DFT results

Task: estimate the PBEsol result for In3Ga2P2As3 (R3m).
Answer: energy of formation -0.2 eV/atom

Q: What does PET-OMAD-S (machine-learned potential) give for Ca₂GaSr (P4mm)?
A: The elastic constant C44 is 17.16 GPa, the Poisson's ratio (Hill average) is 0.253, the longitudinal speed of sound in a polycrystal is 3.638 km/s, the transverse speed of sound in a polycrystal is 2.092 km/s and the elastic Debye temperature is 213.0 K.

Measurements on unstrained CSi (4H, P63mc) find a static permittivity of 10.
Q: What does r2SCAN give for 10H-CSi (P3m1) (+0.5% axial strain in the [0001] direction)?
A: The static permittivity is 10.

Task: estimate the PBEsol+DMFT result for CNNbW (Amm2).
Answer: largest lasting moment of a d shell in the paramagnet 0.067 μB, largest instantaneous moment of a d shell 1.634 μB and mass enhancement of the quasiparticles 1.038

Task: estimate the B3PW91 result for Hf2Ir2BiSb (P-4m2).
Answer: calculated smallest direct gap 1.167 eV

Q: What does vdW-DF-C09 give for BaSrZnMoO6 (F-43m) (remark: without LO-TO splitting)?
A: The top optical phonon is 812 cm-1.

Q: What does HSE06 give for CaZn (P4/mmm) (using the EuZn cell parameters)?
A: The calculated band gap is 0.0 eV.

Task: estimate the HSE06 result for AlAs₄BGa₂ (P3m1).
Answer: calculated band gap 0.6 eV

Q: What does r2SCAN give for CeCuOSe (P4/nmm)?
A: The density of states within about 0.2 eV of the Fermi level is 0.471 states/eV per atom, the spin polarisation near the Fermi level is 100 % and the largest spin moment on one atom is 0.907 μB.

Q: What does HISS give for CuAl2-type CuIn₂ (+4.5% [001]/[100] shear strain)?
A: The lowest optical phonon at the zone centre (negative if imaginary) is 68.83 cm⁻¹.

Q: What does GLLB-SC give for CaMg₂Sb₂ (P3̄m1) (+3% equibiaxial strain in (0001), other strain components zero)?
A: The mean electron mass is 0.32 m_e.

Task: estimate the PBEsol+D3(BJ) result for CH₄ (C2/c) (at p = 8 GPa).
Answer: volume 5 Å³/atom

Q: What does PET-OMAD-S (machine-learned potential) give for In2B5P3As4 (R3m) (remark: without LO-TO splitting)?
A: The top optical phonon is 740 cm-1.

As measured, unstrained Ni2Si2Zr (I4/mmm) has a = 3.75, c = 9.68 Å (diffraction).
Task: estimate the r2SCAN result for Ni₂Si₂Zr (I4/mmm) (+1.5% axial strain in the [001] direction).
Answer: lattice constant a 3.730 Å, lattice constant c 9.786 Å, density 6.459 g/cm³, mean distance to the nearest neighbour 2.385 Å, shortest distance from Zr to its first shell of neighbours 2.886 Å and longest distance from Zr to its first shell of neighbours 3.076 Å

Q: What does PBE0 give for Ba2HgTe2F2 (P-4m2)?
A: The calculated band gap is 2.6 eV.

Q: What does MACE-MPA-0 (machine-learned potential) give for SeSiZr₃ (Cmcm)?
A: The lowest optical phonon at the zone centre (negative if imaginary) is 59.72 cm⁻¹.

Task: estimate the SG4 result for AuLi (P2₁3).
Answer: volume 15 Å³/atom

Q: What does PET-OMat-S (machine-learned potential) give for GaGeZr₆ (P6̄m2)?
A: The lowest optical phonon at the zone centre (negative if imaginary) is 72.61 cm⁻¹.

Task: estimate the SCAN result for O₃Ti₅Zr (P31m) (remark: doubtful: it includes the strain energy of another functional's geometry).
Answer: energy of mixing from Ti2O and Zr2O in the P-3m1 structure 43.81 meV/atom

Task: estimate the HISS result for AlAuRh₂ (P4/mmm).
Answer: lowest optical phonon at the zone centre (negative if imaginary) 90.00 cm⁻¹

Task: estimate the optB86b-vdW result for C₅Ta₂W₃ (P6̄m2).
Answer: density of states within about 0.2 eV of the Fermi level 0.433 states/eV per atom

Q: What does PBEsol give for Ag₃LiS₄Ti (P4̄3m)?
A: The highest zone-centre vibration of the computed cell is 367.7 cm⁻¹, the Poisson's ratio (Hill average) is 0.334, the longitudinal speed of sound in a polycrystal is 3.727 km/s, the transverse speed of sound in a polycrystal is 1.862 km/s and the elastic Debye temperature is 221.9 K.

Task: estimate the LDA result for N₄Zr₃ (C2/m).
Answer: energy of formation -1.9 eV/atom

Experimentally, unstrained Ag (Fm-3m) has a plasma energy of 9.17 eV (Drude fit to measured dielectric function).
Q: What does PBEsol give for fcc Ag (-2% axial strain in the [110] direction)?
A: The density of states within about 0.2 eV of the Fermi level is 0.261 states/eV per atom, the mean Fermi velocity is 14.21 10⁵ m/s, the Drude plasma energy (mean over directions) is 9.246 eV, the resistivity times mean free path, ρλ (mean over directions) is 8.291 10⁻¹⁶ Ω m², the energy relative to the unstrained cell is 1.807 meV/atom and the uniaxial stress, positive in tension is -2.394 GPa.

Task: estimate the r2SCAN result for HfO₄Sn (P2₁/m).
Answer: bulk modulus 166 GPa

Task: estimate the PBEsol+D3(BJ) result for Al₃In₄N₇ (R3m).
Answer: volume 13 Å³/atom

Q: What does HSE06 give for CuPdAs (P4/nmm) (on the lattice of RhPdAs)?
A: The density of states within about 0.2 eV of the Fermi level is 0.359 states/eV per atom.

Q: What does r2SCAN give for Sc2N (P63mc) (+2.4% biaxial strain in the (11-20) plane)?
A: The volume is 17 Å³/atom.

Q: What does PBEsol give for RaMgPH (P3m1) (+1% biaxial strain in the (0001) plane, other dimensions held)?
A: The lowest optical phonon at the zone centre (negative if imaginary) is 120.1 cm⁻¹, the mean electronic relative permittivity is 7.978 and the long-wavelength refractive index (mean over directions) is 2.825.

Task: estimate the r2SCAN result for SnSi3 (P3m1).
Answer: lattice constant a 4.025 Å, lattice constant c 6.688 Å, density 3.592 g/cm³, mean distance to the nearest neighbour 2.422 Å, shortest distance from Si to its first shell of neighbours 2.362 Å and longest distance from Si to its first shell of neighbours 2.607 Å

Q: What does r2SCAN give for CuO₆Sr₄Zn (C2/m) (remark: doubtful)?
A: The hole mass (harmonic mean over directions) is 1.979 m_e.

Task: estimate the PBEsol result for Br₅ClCs₂Li₄ (I4̄2m) (+2.4% [100]/[001] shear strain).
Answer: static permittivity 6